Calculated properties

Within GGA-PBEsol, In<sub>2</sub>ZnSnN<sub>4</sub> (Pm) is found to have a formation energy from the elements of 0.01 eV per atom.
Sn<sub>4</sub>Si<sub>3</sub>C (P3m1) was studied in HSE, where its elastic-constant Debye temperature T<sub>D</sub> equals 337.8 K.
Within r2SCAN+rVV10, Sn<sub>2</sub>Cd<sub>3</sub>SeTe<sub>4</sub> (R-3m) is found to have a formation energy from the elements of -0.39 eV per atom.
Within GGA-PBEsol, RhNbO<sub>4</sub> (I4<sub>1</sub>md) is found to have a lowest zone-center optical phonon frequency (negative if imaginary) of 119.6 cm-1, a κ<sub>l</sub>,avg (300 K) of 13.53 W/m·K, a lattice contribution to the thermal conductivity normal to the c axis at 300 K of 13.89 W/m·K, a lattice thermal conductivity parallel to c (300 K) of 12.80 W/m·K and a directionally averaged lattice thermal conductivity at 300 K without isotope scattering of 13.54 W/m·K.
ε-cobalt monosilicide (+1.2% [110] uniaxial strain) was studied in LDA, where its cell volume per atom equals 10.4 Å³/atom.
Within PET-MAD-S 1.6 (machine-learned potential), ThCr2Si2-type LaNi<sub>2</sub>As<sub>2</sub> (under biaxial strain of -0.75% in the (001) plane) (remark: without LO-TO splitting) is found to have a highest optical phonon frequency at Γ of 239 cm-1.
Zr<sub>3</sub>Te<sub>4</sub>Se<sub>2</sub> (Cm) was studied in LDA, where its cell volume per atom equals 27.2 Å³/atom.
Within MACE-MPA-0 (machine-learned potential), BaRuAs (P4/nmm) (at the lattice parameters of BaRuP) (remark: without LO-TO splitting) is found to have a highest optical phonon frequency at Γ of 255 cm-1.
MoW<sub>3</sub>N<sub>8</sub> (P-6m2) was studied in GGA-PBEsol, where its hole effective mass (harmonic mean over directions) equals 0.427 m_e, its isotropic shear modulus μ (Hill approximation) equals 235.2 GPa, its Young's modulus E in the Hill approximation equals 582.7 GPa, its single-crystal elastic constant C11 equals 599.6 GPa, its single-crystal elastic constant C12 equals 191.3 GPa and its single-crystal elastic constant C13 equals 211.1 GPa.
LiTiNO (Pmmn) was studied in GGA-PBEsol (remark: doubtful), where its static dielectric constant equals 116.7.
CdZn3S4 (R3m) was studied in r²SCAN, where its static dielectric constant equals 8.8.
WAl (Fd-3m) was studied in AM05, where its density of states N(E) averaged over approximately E<sub>F</sub> ± 0.4 eV equals 0.325 states/eV per atom, its unscreened plasma energy averaged over polarisation directions equals 2.992 eV, its direction-averaged ρλ equals 30.55 10⁻¹⁶ Ω m² and its energy difference ΔE with respect to the P4/nmm phase equals 66.40 meV/atom.
Within HISS, NiW<sub>3</sub>B<sub>4</sub> (Cm) (+3.6% shear deformation between [100] and [010]) is found to have a density of states N(E) averaged over approximately E<sub>F</sub> ± 0.2 eV of 0.217 states/eV per atom, a strain energy of 9.350 meV/atom and a shear stress σ<sub>s</sub> of 8.460 GPa.
Within HSE, In<sub>3</sub>Ga<sub>3</sub>Sb<sub>4</sub>As<sub>2</sub> (P3m1) is found to have a theoretical band gap of 0.00 eV.
Within GGA-PBEsol, Sr<sub>3</sub>GaO (Pm-3m) is found to have a K<sub>0</sub> of 42 GPa.
Sr<sub>4</sub>Au<sub>2</sub>AsP (P2/m) was studied in HSE, where its theoretical lowest direct band-gap energy E<sub>dir</sub> equals 0.853 eV.
In2Ga2AlAs4P (Cm) was studied in MACE-MPA-0+D3(BJ) (machine-learned potential), where its longitudinal acoustic velocity (polycrystalline average) equals 4.650 km s⁻¹, its transverse wave speed c<sub>T</sub> in a polycrystalline solid equals 2.398 km s⁻¹ and its elastic-constant Debye temperature T<sub>D</sub> equals 275.4 K.
RuCoPbO6 (P312) (at 8 GPa) was studied in LDA+U, where its density of states N(E) averaged over approximately E<sub>F</sub> ± 0.2 eV equals 0.605 states/eV per atom, its electron spin polarization in an energy window around E<sub>F</sub> equals 24.22 % and its maximum site-projected spin moment equals 0.641 μB.
TiRhSi (P6<sub>3</sub>/mmc) was studied in PET-OMAD-S (machine-learned potential), where its isotropic shear modulus μ (Hill approximation) equals 37.41 GPa, its Young's modulus E in the Hill approximation equals 105.2 GPa, its single-crystal elastic constant C11 equals 314.9 GPa, its single-crystal elastic constant C12 equals 174.4 GPa, its single-crystal elastic constant C13 equals 128.2 GPa and its single-crystal elastic constant C33 equals 232.5 GPa.
TiSi<sub>3</sub>C<sub>4</sub> (P3m1) was studied in GFN1-xTB (tight binding) (remark: without LO-TO splitting), where its highest optical phonon frequency at Γ equals 790 cm-1.
Within GFN1-xTB (tight binding), Ge<sub>2</sub>Sn (Imm2) is found to have a cell volume per atom of 26.7 Å³/atom.
Within PET-MAD-S 1.6 (machine-learned potential), wurtzite BeO (P63mc) (+2% biaxial strain in the (10-10) plane) is found to have a cell volume per atom of 7.1 Å³/atom. In the lab, unstrained BeO (P63mc) shows a volume of 6.90 Å³/atom (diffraction).
CaZnGa (P6<sub>3</sub>/mmc) was studied in PET-OMAD-S (machine-learned potential), where its K<sub>0</sub> equals 47 GPa.
Within r²SCAN, Mg<sub>4</sub>ZnAl (I422) (remark: doubtful: the k-mesh, or the interpolation on it, may be too coarse) is found to have a lattice parameter a of 6.863 Å and a unit cell dimension c of 5.156 Å.
Sn<sub>6</sub>STe<sub>5</sub> (P-3m1) (4 GPa) was studied in GGA-PBEsol, where its lowest zone-center optical phonon frequency (negative if imaginary) equals 38.77 cm-1.
Within HSE, Sr<sub>2</sub>Ga<sub>3</sub>Al (P-6m2) (remark: doubtful) is found to have a density of states N(E) averaged over approximately E<sub>F</sub> ± 0.2 eV of 0.399 states/eV per atom.
ZnPb<sub>2</sub>Br<sub>5</sub>Cl (Cm) was studied in PBEsol+D3(BJ), where its hole effective mass (harmonic mean over directions) equals 1.030 m_e.
Zn2RhCu (P4mm) was studied in HSE, where its density of states N(E) averaged over approximately E<sub>F</sub> ± 0.2 eV equals 0.289 states/eV per atom and its average v<sub>F</sub> equals 7.911 10⁵ m/s.
Within r²SCAN, Ag<sub>9</sub>Li (P4/mmm) is found to have a cell volume per atom of 17.0 Å³/atom.
strontium thioaluminate (SrAl<sub>2</sub>S<sub>4</sub>) (I422) (under biaxial strain of -1.6% in the (110) plane) was studied in HSE (remark: without LO-TO splitting), where its highest optical phonon frequency at Γ equals 532 cm-1.
YPdAl<sub>2</sub> (Cmcm) was studied in GGA-PBEsol, where its lowest zone-center optical phonon frequency (negative if imaginary) equals 105.1 cm-1, its λ<sub>e</sub>-ph equals 0.316 and its mean free path of electrons at 300 K equals 6.922 nm.
Pd<sub>2</sub>Cd<sub>5</sub>Cu (Cmmm) was studied in r2SCAN+SOC, where its density of states N(E) averaged over approximately E<sub>F</sub> ± 0.2 eV equals 0.301 states/eV per atom.